Simulation summary

| Compound | Symmetry | Case | Method | Remark | Result | measured |
|---|---|---|---|---|---|---|
| Ga2IrO6 | P4_2/mnm | - | r2SCAN meta-GGA | - | density 7.72 g/cm3; E_hull (compound itself excluded from the hull) 46 meV atom⁻¹; E_coh 4.75 eV atom⁻¹ | - |
| BaMn4N3 | P4/mmm | (112) surface | r2SCAN meta-GGA | perhaps lowered by a distortion | surface energy σ 0.54 J/m² | - |
| ZnBe4Te5 | I-4 | - | r²SCAN+rVV10 | - | magnetic moment per atom 0.00 μ_B/atom | - |
| TiMn3RuP4 | C2/m | - | r²SCAN+rVV10 | - | density 5.85 g/cm3; E_coh 4.73 eV atom⁻¹; electronic density of states at the Fermi level N(EF) 0.553 per eV per atom | - |
| (001)-oriented BaB3C2N surface | Cmcm | - | r2SCAN meta-GGA | - | surface energy σ 0.81 J/m² | - |
| Sc3O4 | P2_1/c | - | r2SCAN meta-GGA | - | magnetic moment per atom 0.00 μ_B/atom | - |
| Zr2NbGe2 | P4/mbm | - | r2SCAN meta-GGA | - | E_form -0.83 eV atom⁻¹ | - |
| PNTe | Cmcm | - | r²SCAN+rVV10 | - | volume per atom 24.5 Å³/atom | - |
| MnFeF5 | C2/c | - | r²SCAN+U | - | bulk modulus B0 46 GPa | - |
| K6Be4O(CO3)6 | R-3 | - | HSE06 hybrid DFT | - | theoretical minimum direct band gap 6.67 eV | - |
| GdBiO3 | P31m | - | r2SCAN meta-GGA | - | volume per atom 15.2 Å³/atom | - |
| Zr3MoN6 | Pnma | - | r2SCAN meta-GGA | - | volume per atom 13.7 Å³/atom | - |
| Rb3Fe2GaO6 | P222_1 | - | r2SCAN meta-GGA | - | volume per atom 16.6 Å³/atom | - |
| RaAg2Au4 | Pmn2_1 | - | r2SCAN meta-GGA | - | density 13.03 g/cm3; E_hull (compound itself excluded from the hull) 34 meV atom⁻¹; E_coh 3.32 eV atom⁻¹; electronic density of states at the Fermi level N(EF) 0.28 per eV per atom | - |
| CuPdO2 | P2/m | - | r²SCAN+U | - | volume per atom 11.7 Å³/atom | - |
| FeOBr | Pca21 | - | r²SCAN+U+rVV10 | - | theoretical bandgap energy 1.78 eV | - |
| ZrCoRh2 | P4/mmm | double counting: fixed, bands: r2scan, kelvin: 600 | r²SCAN+DMFT at 600 K with a fixed double counting, paramagnetic | - | band gap of the paramagnetic state from DMFT 0.0 eV; largest screened local moment along one axis from paramagnetic DMFT 0.78 Bohr magnetons; highest DMFT-calculated instantaneous local moment along the quantization axis 1.60 Bohr magnetons | - |
| TiMoN2 | P6_3/mmc | - | r2SCAN meta-GGA | - | E_form -1.04 eV atom⁻¹ | - |
| Mo3Mn | Pm-3n | - | r2SCAN meta-GGA | - | density 9.48 g/cm3; E_hull (compound itself excluded from the hull) 64 meV atom⁻¹; E_coh 4.97 eV atom⁻¹; electronic density of states at the Fermi level N(EF) 0.80 per eV per atom | - |
| GeTa2O6 | C2/c | - | r2SCAN meta-GGA | - | theoretical minimum direct band gap 2.72 eV | - |
| AlCO4 | P-1 | - | r²SCAN+rVV10 | - | volume per atom 12.1 Å³/atom | - |
| RbPO3 (rubidium polyphosphate) | C2/c | - | r2SCAN meta-GGA | - | volume per atom 16.3 Å³/atom | RbPO3 (P21/c): volume 16.50 Å³/atom (diffraction) |
| NaGaH4 (sodium tetrahydridogallate) | P2_1/c | - | r²SCANh | - | theoretical weight loss on complete H2 release 4.17 % | - |
| GaGeAs2 | Cm | - | r2SCAN meta-GGA | - | E_form -0.13 eV atom⁻¹ | - |